* ZnCuBa₄ in No. 123: optPBE-vdW V/N 41.7 Å³/atom
* Ni₂LaP₂ in No. 139: DFT-PBEsol V/N 14.9 Å³/atom; vs measured: volume 15.47 Å³/atom (diffraction)
* MgCaRb₂Sb₂ in No. 115: r2SCAN+D3(BJ) V/N 36.5 Å³/atom
* AuMgRbS₂ in No. 67: SOGGA V/N 24.5 Å³/atom